Computed values

| Formula | Symmetry | Case | lab value | Method | Remark | Result |
|---|---|---|---|---|---|---|
| hexagonal WN2 | P-6m2 | -1% uniaxial strain along [1-100] | - | HSE | - | theoretical energy band gap 1.72 eV |
| orthorhombic Ru2PtNi | Cmmm | - | - | DFT-LDA | doubtful: it includes the strain energy of another functional's geometry | E_form 0.20 eV atom⁻¹ |
| monoclinic PbCdSn2S4 | C2/m | -0.75% biaxial strain in the (100) plane | - | HSE06@PBE | - | theoretical lowest direct band-gap energy E_dir 1.089 eV |
| bayerite H3AlO3 | P21/c | -3% biaxial strain in the (100) plane | unstrained H3AlO3 (gibbsite, P21/c): density = 2.4 g/cm³ (specific gravity) | PBE+D3(BJ) | - | lattice parameter a 4.760 Å; b 8.399 Å; cell parameter along the c axis 4.912 Å; ρ 2.723 g/cc; average nearest-neighbor distance ⟨dNN⟩ 1.110 Å; min. O–1NN distance 0.981 Å |
| trigonal SnSi2Ge3 | P3m1 | +1% uniaxial strain along [0001] | - | B3LYP | - | theoretical energy band gap 1.06 eV |
| orthorhombic HfTiO4 | Pmn21 | at 20 GPa | HfTiO4 (Pbcn) at ambient pressure: density = 7.21 g/cm³ | r²SCAN | - | lattice parameter a 3.046 Å; b 9.273 Å; cell parameter along the c axis 4.472 Å; ρ 7.636 g/cc; average nearest-neighbor distance ⟨dNN⟩ 1.946 Å |
| monoclinic InGaAl2Sb4 | Cm | -0.5% uniaxial strain along [001] | - | GGA-PBEsol | - | volume per atom 30.1 Å³ per atom |
| rock-salt KI | - | -1.5% uniaxial strain along [110] | unstrained KI (B1 (NaCl-type), Fm-3m): band gap = 6.2 eV | r²SCAN | - | theoretical energy band gap 4.60 eV |
| Janus SnSSe | P3m1 | - | SnSSe (alloy, P-3m1): band gap = 1.59 eV (nanostructure, diffuse reflectance) | PBEsol+D3(BJ) | - | theoretical energy band gap 0.42 eV |
| tetragonal RbLaTiO4 | I4mm | -2.4% biaxial strain in the (100) plane, other dimensions held | - | GGA-PBEsol | - | average nearest-neighbor distance ⟨dNN⟩ 2.156 Å; min. Ti–1NN distance 1.731 Å; distance from Ti to its farthest first-shell neighbor 1.928 Å |
| monoclinic WMo3S5Se3 | Pm | +6.75% shear strain between [010] and [001] | - | PBE0@PBE | - | theoretical lowest direct band-gap energy E_dir 2.358 eV |
| tetragonal CoIn2Ni | P4/mmm | - | - | BLYP | - | net magnetization 0.21 μ_B/atom |